First-principles data

## alpha-PbO2-type GeO2 (Pbcn)
GGA-PBEsol results
mean atomic volume: 9.2 A^3/atom
measured: GeO2 (P42/mnm): volume = 9.23 Å³/atom (diffraction)

## CsRbTlAlO4 (I-4)
r²SCAN results
mean atomic volume: 18.5 A^3/atom

## rubidium lead bismuth selenide RbPb2BiSe4 (R-3m)
r²SCAN results
mean atomic volume: 31.3 A^3/atom

## strontium praseodymium indium sulfide SrPrInS4 (Pnma)
r2SCAN+rVV10 results
mean atomic volume: 23.9 A^3/atom

## calcium carbide Ca2C3 (I-43d)
r²SCAN results
mean atomic volume: 15.1 A^3/atom

## Zr2MoRe2Os intermetallic (Cmcm)
r²SCAN results
mean atomic volume: 17.5 A^3/atom

## Mo7TcGe8Si8 (I4mm)
r²SCAN results
mean atomic volume: 14.2 A^3/atom

## bismuth rhodium sulfide BiRhS (P2_1/c)
r²SCAN results
mean atomic volume: 21.0 A^3/atom

## nickel platinum rhodium oxide Ni2PtRhO8 (P2/m)
r²SCAN results
mean atomic volume: 9.6 A^3/atom

## Ga2Al7 intermetallic (R-3m)
r²SCAN results
mean atomic volume: 16.4 A^3/atom

## strontium tantalum oxide Sr5Ta6O20 (P-1)
r2SCAN+rVV10 results
mean atomic volume: 13.8 A^3/atom

## CuGa15As15I (Cm)
r2SCANh results
mean atomic volume: 23.0 A^3/atom

## Ag2BeSiSe4 (I-4)
r²SCAN results
mean atomic volume: 22.3 A^3/atom

## gallium chromium rhodium oxide GaCr2RhO6 (C2/c)
HSE06 results
mean atomic volume: 9.8 A^3/atom

## Na3NbO4 (P2/c)
r²SCAN results
mean atomic volume: 12.0 A^3/atom
measured: Na3NbO4 (C2/m): volume = 12.16 Å³/atom (20 K, diffraction)

## layered perovskite K2La2Ti3O10
r2SCAN+U+rVV10 results
mean atomic volume: 13.1 A^3/atom

## LuHf2Re6 (R-3m)
r²SCAN results
mean atomic volume: 17.4 A^3/atom

## manganese cobalt nickel silicide MnCoNiSi (F-43m)
r²SCAN results
mean atomic volume: 11.4 A^3/atom

## CaZnGa4O8 (F-43m)
HSEsol results
mean atomic volume: 10.8 A^3/atom

## rubidium lead bromide RbPb2Br5 (I4/mcm)
r2SCAN+rVV10 results
mean atomic volume: 31.7 A^3/atom
measured: volume = 32.05 Å³/atom (diffraction)

## NiPtAl2 intermetallic (Fm-3m)
r²SCAN results
mean atomic volume: 13.2 A^3/atom

## RhIr2Pt4 (R-3m)
r²SCAN results
mean atomic volume: 14.8 A^3/atom

## PaNi5 intermetallic (F-43m)
r²SCAN results
mean atomic volume: 12.9 A^3/atom

## barium strontium tin sulfide BaSrSn2S4 (Pc)
r2SCAN+rVV10 results
mean atomic volume: 27.5 A^3/atom

## LiSr2(SO4)2(OH) (P1)
GGA-PBEsol results
mean atomic volume: 12.7 A^3/atom

## D019 Mg0.25Cd0.75
r2SCAN+rVV10 results
mean atomic volume: 20.6 A^3/atom
measured: volume = 21.22 Å³/atom (diffraction)

## cesium hafnium zirconium nitride CsHf8Zr4N16 (R-3m)
GGA-PBEsol results
mean atomic volume: 16.0 A^3/atom

## tantalum molybdenum oxide TaMo2O6 (P4_2/mnm)
r²SCAN results
mean atomic volume: 11.5 A^3/atom

## NiCu2AgAuAl2 (P4/nmm)
r²SCAN results
mean atomic volume: 13.6 A^3/atom

## LaCuOI2 (P2_1/m)
r²SCAN results
mean atomic volume: 27.9 A^3/atom

## AcI3 (P21/m)
r2SCAN+rVV10 results
mean atomic volume: 49.7 A^3/atom

## Cs2(N3)I (P4/mbm)
r2SCAN+rVV10 results
mean atomic volume: 29.2 A^3/atom